First-principles data

| Formula | Symmetry | System | Functional | Remark | Result | measured |
|---|---|---|---|---|---|---|
| monoclinic MgCaSrGeSiO7 | P21 | - | r²SCAN+rVV10 | - | E_f -3.0 eV atom⁻¹ | - |
| hexagonal Nb3LuO6 | P63/mcm | He interstitial (He_i) | r2SCAN | - | change in the cell's net magnetic moment due to a single helium interstitial 0.00 μB | - |
| tetragonal ThCo2PrLaSrO8(203) slab | P4mm | - | r2SCAN | - | E_surf 1.0 J m⁻² | - |
| tetragonal MnMoZr2Ge2(001) slab | P-4m2 | - | r2SCAN | - | E_surf 1.7 J m⁻² | - |
| monoclinic Mn5LiN6 | C2/m | - | r2SCAN | - | bulk modulus K 207 GPa | - |
| V12Al3C8 | P63/mcm | - | r2SCAN | - | E_f -0.6 eV atom⁻¹ | - |
| cubic SnPd3Sc4 | Im-3m | - | r2SCAN | - | ρ 6.72 g cm⁻³; formation energy with respect to competing phases 70 meV per atom; cohesive energy (E_coh) 4.76 eV atom⁻¹; DOS(E_F) 0.57 per eV per atom | - |
| tetragonal HfN2 | I4/mcm | - | r2SCAN | - | E_f -1.0 eV atom⁻¹ | - |
| monoclinic Mg3P2O8 | P21/c | - | HSEsol | - | magnetic moment 0.0 μB per atom | - |
| tetragonal Sn2AlCuAs4 | I-4 | - | r2SCAN | - | magnetic moment 0.0 μB per atom | - |
| α-SrGeO3 | - | - | r²SCAN+rVV10 | - | V/N 16 A^3/atom | volume 15.91 Å³/atom (293 K, diffraction) |
| orthorhombic SnBeP2 | Pna21 | - | r²SCAN+rVV10 | - | V/N 20 A^3/atom | - |
| Hf3B4N | P63/mmc | (10-14) surface | r2SCAN | - | E_surf 2.8 J m⁻² | - |
| rhombohedral InAcO3 | R3c | - | r2SCAN | - | E_f -2.8 eV atom⁻¹ | - |
| triclinic Hg10CuGdSe4S8(011) slab | P1 | - | r²SCAN+rVV10 | - | E_surf 0.4 J m⁻² | - |
| V2Mo2O11 | P-1 | interstitial Cu | r2SCAN | may include the filling of a band | interstitial copper binding energy 0.42 eV | - |
| monoclinic SbO2F | C2/c | - | HSE06 | - | computed minimum direct band gap 3.48 eV; computed band gap with SOC 3.31 eV | - |
| cubic Sb2O3 | - | - | r2SCAN | - | bulk modulus K 17 GPa | bulk modulus 20 GPa (powder, X-ray diffraction in a diamond anvil cell) |
| Cu3Au-type Cu3Pt(111) slab | - | - | r2SCAN | - | E_surf 1.6 J m⁻² | - |
| monoclinic TcSn16Zr7O47F | Cm | - | r2SCAN | - | E_f -2.3 eV atom⁻¹ | - |
| monoclinic Th2Ag3NaO6 | C2/m | - | r2SCAN | - | magnetic moment 0.0 μB per atom | - |
| trigonal Hf6MgN3S6 | P-31m | - | r2SCAN | - | V/N 17 A^3/atom | - |
| ThCr2Si2-type Co2SrSi2 | - | - | r2SCAN | - | magnetic moment 0.0 μB per atom | - |
| cubic Rh2ZrY(110) slab | Fm-3m | - | r2SCAN | - | E_vac − E_F 3.6 eV | - |